DFT results

chalcopyrite copper aluminum selenide (I-42d, no. 122); DFT-HSE06; lattice constant a: 5.637 Å; lattice constant c: 11.05 Å; density: 4.702 g/cm³; mean distance to the nearest neighbour: 2.413 Å; mean distance from Se to its 4 nearest neighbours: 2.425 Å [experimental value: a = 5.617, c = 10.92 Å (chalcopyrite, 298 K), density = 4.69 g/cm³ (chalcopyrite, 298 K)]
ordered MnIn0.5Ga0.5 (P4/mmm, no. 123); DFT-HSE06; net magnetic moment: 2.10 μB per atom
VS (Pnma); HSE12; computed band gap: 0.00 eV
InRhF6 (R-3, no. 148); WC (remark: doubtful); hole mass (harmonic mean over directions): 6.014 m_e
thortveitite-type Sc2Ge2O7 (C2/m); DFT-HSE06; lattice constant a: 6.545 Å; lattice constant b: 8.719 Å; lattice constant c: 4.923 Å; density: 4.208 g/cm³; mean distance to the nearest neighbour: 1.803 Å; β of the conventional cell: 102.7 °
Rh2Al3 (P-3m1); DFT-PBEsol; formation energy: -0.81 eV per atom
chalcopyrite CuInS2 (I-42d), +3% biaxial strain in the (001) plane, other dimensions held; DFT-PBEsol (remark: without LO-TO splitting); highest zone-center phonon frequency: 288 cm⁻¹ [experimental value: unstrained CuInS2 (I-42d): highest zone-centre phonon = 328 cm⁻¹ (infrared spectroscopy)]
RbMgScCl6 (P312, no. 149); DFT-r2SCAN (remark: doubtful); mean electron effective mass: 5.19 electron masses
2H-carborundum, ε_[0001] = -3%, uniaxial; mBEEF; volume: 10.0 Å³ per atom [experimental value: unstrained SiC (P63mc): volume = 10.34 Å³/atom (diffraction)]
K2CdGeCl6 (R3, no. 146); PET-OMat-S (machine-learned potential); shear modulus (Hill average): 6.06 GPa; Young's modulus (Hill average): 16.82 GPa; elastic constant C11: 42.47 GPa; elastic constant C12: 27.07 GPa; elastic constant C13: 19.52 GPa; elastic constant C33: 25.03 GPa
PdPt4Ag4 (I4/mmm); DFT-r2SCAN; computed band gap: 0.00 eV
TiCuAl4 (P4/mmm, no. 123); DFT (LDA); density of states within about 0.2 eV of the Fermi level: 0.592 states/eV per atom